Benchmark for UPTe (I4/mmm)

Net moment: calculated: r²SCAN+rVV10 0 μB/atom; DFT-HSE06 0.665 μB/atom; HISS 0.724 μB/atom; DFT-r2SCAN 0.629 μB/atom; HSE03 0.682 μB/atom; LDA (VWN) 0.476 μB/atom; DFT-PBE 0 μB/atom; MS-B86bl 0.524 μB/atom; DFT (LDA) 0.457 μB/atom; rVV10 0.518 μB/atom; DFT-PBEsol 0.497 μB/atom; MVS 0.603 μB/atom | measured: 0.4567 μB (saturation moment per atom, 5 K, spontaneous moment from easy-axis magnetisation)